Within r2SCAN+rVV10, Sn$_2$MoTe$_5$ [P$\bar{1}$] is found to have an energy of formation of -0.10 eV/atom. Within r²SCAN, Ba2CaMnSe4 [Cmc21] is found to have a net moment of 0.00 μB/atom. As measured, MgBe2N2 (P-3m1) has a volume of 7.70 Å³/atom (diffraction). MgBe$_2$N$_2$ [P$\bar{4}$m2] was studied in r²SCAN, where its volume equals 8.6 Å³/atom. Zn2Ru2O5 [P-1] was studied in r²SCAN, where its density equals 6.82 g/cm³ and its cohesive energy equals 4.39 eV/atom. Within r²SCAN, W$_3$Ge [Pm$\bar{3}$n] (spin-unpolarized) is found to have a volume of 15.3 Å³/atom. PdVSe$_2$ [C2/m] was studied in r²SCAN, where its energy of formation equals -0.60 eV/atom. ScSiBO$_5$ [P2$_1$/c] was studied in r²SCAN, where its volume equals 10.0 Å³/atom. Nb5Pd [Cmmm] (no spin) was studied in r²SCAN, where its energy of formation equals -0.11 eV/atom. Within r2SCAN+rVV10, Rb$_{12}$GaGe$_4$VS$_{18}$ [Cm] is found to have a shear modulus of 8 GPa and a Young's modulus of 22 GPa. BaCu$_2$O$_2$(100) surface [I4$_1$/amd] was studied in r²SCAN (remark: may be polar), where its surface energy equals 0.86 J/m2. The (001) surface of BiAuO2 [P21/m] was studied in r²SCAN, where its ionization energy equals 4.94 eV. The (111) surface of Fe3Ni24AlSi4 [Pm-3m] was studied in r²SCAN, where its surface energy equals 2.11 J/m2. Ni$_2$MoO$_5$ [P$\bar{1}$] was studied in r2SCAN+U, where its largest atomic moment equals 1.69 μB, its magnetisation equals 0.26 T and its lead of parallel spins over the best other order equals -29 meV per magnetic atom. Cu$_4$MgO$_3$ [Immm] was studied in r²SCAN, where its density equals 5.83 g/cm³, its energy above competing phases equals 251 meV/atom, its cohesive energy equals 4.10 eV/atom and its states at Fermi level equals 0.30 per eV per atom. Within r²SCAN, Au4MoO4 [Pca21] is found to have an energy of formation of -0.91 eV/atom. Within r2SCAN+rVV10, LaMg$_3$As$_3$ [P6$_3$mc] is found to have a calculated least direct gap of 1.50 eV.